First-principles data

Formula & Space group & System & Theory & Remark & Result & measured \\
\hline
InSbSe3 & R3m & sheet, 2 layers & PBE+D3(BJ) & doubtful & electron affinity (EA) 5.30 eV & - \\
Ge2SiN4 & R3m & neutral Vac_Ge (6-fold site), 28-site supercell & r2SCAN+rVV10 & - & M_tot per cell 4 Bohr magnetons; maximum local spin moment 0.534 Bohr magnetons & - \\
V3NbO8 & C2/m & - & PBEsol & - & DOS within ~0.4 eV of EF 0.517 states/eV per atom; spin polarization near the Fermi level 83.06 %; maximum local spin moment 1.025 Bohr magnetons & - \\
chalcopyrite AgAlSe2 & I-42d & - & PBEsol & - & lattice parameter along the a axis 5.908 Å; c-axis length 11.04 Å & a = 5.968, c = 10.77 Å (chalcopyrite, 298 K) \\
AlIn2PSb2 & Imm2 & (010) slab, d_slab = 8.8 Å & PBEsol & - & electron affinity (EA) 4.18 eV & - \\
alpha-NaFeO2-type potassium bismuth disulfide & - & - & PET-MAD-S 1.6+D3(BJ) (machine-learned potential) & - & E_f -1.04 eV/atom & - \\
α-germanium monotelluride & R3m & (11-20) slab, d_slab = 10.4 Å & LAK & - & electron affinity (EA) 4.03 eV & GeTe (R3m): electron affinity 4.2 eV (2e+20 carriers per cm³, from Al-Al2O3-GeTe junction, tunnelling) \\
ordered Sn0.25Si0.75 & P21/m & Bi_Sn, 1 in every 8 substituted & AM05 & doubtful: it includes the strain energy of another functional's geometry & ΔE_sub 0.84 eV & - \\
AlInS3 & Cm & sheet, 1 monolayer & PBE+D3(BJ) & - & nearest-neighbor distance averaged over all atoms 2.399 Å; distance between the outermost atomic planes 5.912 Å; lattice parameter along the a axis 3.661 Å; unit-cell parameter b 6.303 Å & - \\
wurtzite cuprous chloride & P63mc & (10-10) slab, d_slab = 12.9 Å & PBE & - & E_vac − E_VBM 5.31 eV & - \\
PtTiSSe3 & P3m1 & neutral Vac_Se (site 3 of 3), 24 atoms per supercell, pure elements as reference & PBE+D3(BJ) & - & formation enthalpy 1.82 eV & - \\
ordered Sn0.25Ge0.75O & - & sheet & PBEsol & - & nearest-neighbor distance averaged over all atoms 1.959 Å; distance between the outermost atomic planes 2.474 Å; lattice parameter along the a axis 6.052 Å; unit-cell parameter b 8.826 Å; average distance from Sn to its 3 nearest neighbors 2.129 Å; average distance from Ge to its 3 nearest neighbors 1.947 Å & - \\
antiperovskite tetrairon mononitride & - & - & PBE & - & lattice parameter along the a axis 3.792 Å; mass density 7.227 g/cm^3; nearest-neighbor distance averaged over all atoms 2.053 Å; average distance from N to its 6 nearest neighbors 1.896 Å & a = 3.795 Å (antiperovskite, bulk), density 7.21 g/cm³ (roaldite, γ') \\
dititanium monoxide & - & (10-11) film, ~11 Å thick & PBE & - & lattice parameter along the a axis 2.979 Å; unit-cell parameter b 10.91 Å; nearest-neighbor distance averaged over all atoms 2.095 Å; distance between the outermost atomic planes 9.434 Å & - \\
zinc(II) sulfide & - & (10-10) film, ~10 Å thick & HSE06 & - & computed band-gap energy 3.53 eV & - \\
Ag2NaLiO2 & C2/c & - & MACE-MPA-0 (machine-learned potential) & doubtful: the cell and its end members may not have kept one structure & ΔE_mix vs. Ibam LiAg3O2 and Ibam LiNa3O2 -71.05 meV/atom & - \\
BaK2Si4 & Ima2 & neutral Vac_K (10-fold site), 28-site supercell & PBE & - & average outward displacement of the defect's nearest neighbors -0.063 Å; max. displacement of host atoms 1.565 Å & - \\
ordered CdSe0.75S0.25 & P-43m & - & Stillinger-Weber (force field) & - & mean atomic volume 27.0 A^3/atom & - \\
GeSn2SiO8 & P2/m & - & PBEsol & - & mean atomic volume 10.4 A^3/atom & - \\
zinc-blende InSb & F-43m & - & LDA & - & E_f -0.08 eV/atom & formation enthalpy -30.5 kJ/mol \\
Hf2CO & R-3m & neutral Hf vacancy, 28-atom cell & PBEsol & - & DOS within ~0.4 eV of EF 0.247 states/eV per atom & - \\
w-BN & P63mc & (11-20) surface, 12.8 Å film & PBE0@PBE & - & computed smallest valence-to-conduction band gap at the same k-point 6.483 eV & BN (hexagonal (h-BN), P63/mmc): smallest direct gap 6.4 eV (film, 300 K, photocurrent spectroscopy) \\
trigonal BaSi2 & P-3m1 & (11-20) surface, 12.2 Å film & RPBE & - & DOS within ~0.2 eV of EF 0.304 states/eV per atom & - \\
ferroelectric LN & R3c & - & MACE-MPA-0+D3(BJ) (machine-learned potential) & - & C44 42.75 GPa; VRH Poisson's ratio 0.285; polycrystalline longitudinal sound velocity 6.158 km s⁻¹; aggregate shear-wave velocity VS 3.376 km s⁻¹; ΘD (elastic) 506.8 K & C44 60 GPa (single crystal, constant field), Poisson's ratio 0.25, longitudinal speed of sound 7.36 km/s (thickness mode of piezoelectric plate), transverse speed of sound 3.777 km/s (trigonal, single crystal, 293 K, Hill average of single-crystal constants, adiabatic, resonance), Debye temperature 560 K (calorimetric, approximate; same value from elastic constants) \\
In3Ga2Al3N8 & P3m1 & - & r2SCAN & - & lattice parameter along the a axis 3.283 Å; c-axis length 21.52 Å & - \\
gallium(III) phosphide & - & (110) slab, d_slab = 9.7 Å & PBE0@PBE & - & computed band-gap energy 2.33 eV & bulk GaP (F-43m): band gap 2.26 eV (approximate) \\
ordered Ta0.5Nb0.5Tc & - & (110) film, roughly 9 Å in thickness, outermost Ta sites occupied by Hf & PBE & doubtful & DOS within ~0.2 eV of EF 0.892 states/eV per atom & - \\
GaAlIn2O6 & R3 & - & r2SCAN & doubtful & reciprocal of the direction-averaged inverse hole effective mass 1.801 m_0 & - \\
Fe2BaS3 & Cmcm & (110) slab, d_slab = 6.8 Å & PBE & doubtful & DOS within ~0.2 eV of EF 0.795 states/eV per atom & - \\
GeSc2Te4 & I-4m2 & (100) surface, 11.7 Å film & PBEsol & - & E_vac − E_VBM 4.84 eV & - \\
SnCSi6 & R3m & neutral Vac_Si (next to 3 Si and 1 Sn), 32 atoms per supercell, pure elements as reference & PET-MAD-S 1.6 (machine-learned potential) & - & formation enthalpy 1.48 eV & - \\
WNbS4 & Cm & sheet, layer count 2 & r2SCAN+rVV10 & - & E_vac − EF 6.12 eV & - \\